Calculated properties

crystal; symmetry; case; functional; remark; result; experiment
Ba4V2O8Te; C2/m, No. 12; -; r2SCAN; -; bulk modulus B 43 GPa; -
FeO; I4/mmm; -; r2SCAN+U+rVV10; -; formation energy per atom -1.43 eV atom⁻¹; FeO (wustite, Fm-3m): formation enthalpy = -63.7 kcal/mol (298 K)
ordered Cs0.5Li0.5CaTcO5; P4/nmm, No. 129; -; HSE06; -; theoretical bandgap energy 2.22 eV; -
Nb2WRe5N12; P321, No. 150; -; r2SCAN; -; "maximum local magnetic moment 0.64 Bohr magnetons; saturation magnetic polarisation Js 0.15 T; Fermi-level spin polarization magnitude 90 %; min(E_non-FM) − EFM 12 meV per magnetic atom"; -
Ti7Al13; Pmmm, No. 47; -; r2SCAN; -; formation energy per atom -0.46 eV atom⁻¹; -
V21C20H; C2/m, No. 12; -; r2SCAN; -; volume per atom 8.9 Å^3/atom; -
Al38VN39; P31m, No. 157; -; r2SCAN; -; bulk modulus B 210 GPa; -
LiThCu4; P6_3mc, No. 186; (10-10) surface plane; r2SCAN; -; r²SCAN adsorption energy E_ads of molecularly adsorbed CH4 -0.23 eV; -
Cr3Si-type Mo3Pt; -; -; r2SCAN; -; magnetic moment per atom 0.00 μ_B/atom; -
Zn24S23; Pm, No. 6; (031) surface plane; r2SCAN; may be polar; γ_surf 0.65 J/m²; -
LiAgF4; Cmc21; -; r2SCAN+rVV10; -; ΔE vs. competing phases 39 meV per atom; -
K2SbAsF10; P1, No. 1; -; r2SCAN+rVV10; -; theoretical bandgap energy 4.00 eV; -
Bi2Te3; P-3m1, No. 164; -; r2SCAN+D4; -; magnetic moment per atom 0.00 μ_B/atom; -
Ga2S3; I4cm; -; r2SCAN; -; bulk modulus B 30 GPa; Ga2S3 (Cc): bulk modulus = 47 GPa (powder, high-pressure X-ray diffraction)
A15 Nb3Ge; -; (310) surface plane; r2SCAN+rVV10; -; E_vac − EF 4.04 eV; -
As6S5; P1; -; r2SCAN+rVV10; -; formation energy per atom -0.12 eV atom⁻¹; -
Ni3N; P6_322, No. 182; (11-22) surface plane, spin-restricted; r2SCAN; -; E_vac − EF 4.70 eV; -
Sc6Hf2N7; Fm-3m; -; r2SCAN; -; "elastic shear modulus 157 GPa; Young's modulus E 377 GPa"; -
BaLa3Al4O12; Im-3m, No. 229; neutral O-site vacancy; r2SCAN; -; net moment change per monovacancy (ΔM_vac) -1.78 Bohr magnetons; -
Sc5Pt3; P63/mcm; -; r2SCAN; -; magnetic moment per atom 0.00 μ_B/atom; -
Y2MgCo2; Immm, No. 71; -; r2SCAN; -; theoretical bandgap energy 0.00 eV; -
columbite-type MgV2O6; Pbcn; -; r2SCAN; -; volume per atom 10.1 Å^3/atom; MgV2O6 (C2/m): volume = 11.28 Å³/atom (diffraction)
Cs2(SH)(SeH); P4_2/m, No. 84; -; r2SCAN+rVV10; -; "elastic shear modulus 11 GPa; Young's modulus E 27 GPa"; -
Rb2SrTaO3N; Pc, No. 7; -; r2SCAN+U ΔSCF; -; Stokes shift of Ce(III) luminescence 0.30 eV; -